DFT results

With PET-OMat-S (machine-learned potential), we obtain for Pb5Sn3Se8 (R-3m) (remark: without LO-TO splitting) a highest optical phonon frequency at Γ of 145 1/cm.
With DFT (PBEsol), we obtain for In5N4P (R3m) (at p = 5 GPa) a cell volume per atom of 16 A^3/atom.
Calculations on W3VCN (Imm2) (+3% biaxial strain in the (010) plane, other dimensions held) with HSE06 hybrid DFT yield a calculated bandgap energy of 0.0 eV.
Calculations on Pd5Ge (C2/m) with HISS yield a calculated bandgap energy of 0.0 eV.
With DFT (PBEsol), we obtain for In4HgSeTe2 (P2/m) a lowest q = 0 optical phonon frequency ν_opt (minus sign if imaginary) of 28.11 1/cm.
With HISS, we obtain for MoRhCu2 (P4/mmm) (keeping the TiRhCu2 lattice) a calculated bandgap energy of 0.0 eV.
Calculations on ZrBiSe (C2/m) with HSE06 hybrid DFT yield a calculated bandgap energy of 0.0 eV.
With vdW-DF2, we obtain for ordered Si0.5Ge0.375Sn0.125 (P3m1) a cell volume per atom of 25 A^3/atom.
Calculations on Nb3In (Cmmm) with WC yield a N(E) within ~0.2 eV of EF of 0.956 states/eV per atom.
Calculations on Mg2Hg2S3Se (R3m) (-3% biaxial strain in the (11-20) plane, other dimensions held) with HISS yield a calculated smallest direct gap of 1.588 eV, an E(ε) − E(0) of 19.68 meV atom⁻¹ and a half-trace of the in-plane stress tensor (compression negative) of -4.471 GPa.
With DFT-LDA, we obtain for Cr3Si (Pm-3n) a cell volume per atom of 11 A^3/atom. In the lab, it shows a volume of 11.81 Å³/atom (diffraction).
Calculations on Y4Sn2N (I4/mmm) with r2SCAN meta-GGA yield a resistivity ρ at 300 K of 143 μΩ-cm.
Calculations on AuSn2Sb (R-3m) with v2-sregTM yield a N(E) within ~0.2 eV of EF of 0.418 states/eV per atom and a ⟨vF⟩ of 9.921 10⁵ m/s.
Calculations on NiCuIn4 (P4/mmm) (at p = 1.5 GPa) with DFT (PBEsol) (remark: without LO-TO splitting) yield a highest optical phonon frequency at Γ of 203 1/cm.
Calculations on Al7As4Sb3 (R3m) (keeping the Al7P4Sb3 lattice) with SevenNet-0 (machine-learned potential) (remark: without LO-TO splitting) yield a highest optical phonon frequency at Γ of 366 1/cm.
Calculations on delafossite AgAlO2 (R-3m) (+1.6% biaxial strain in the (0001) plane) with OFR2 yield a cell volume per atom of 11 A^3/atom. In experiments on unstrained AgAlO2 (P63/mmc), the volume is 11.09 Å³/atom (diffraction).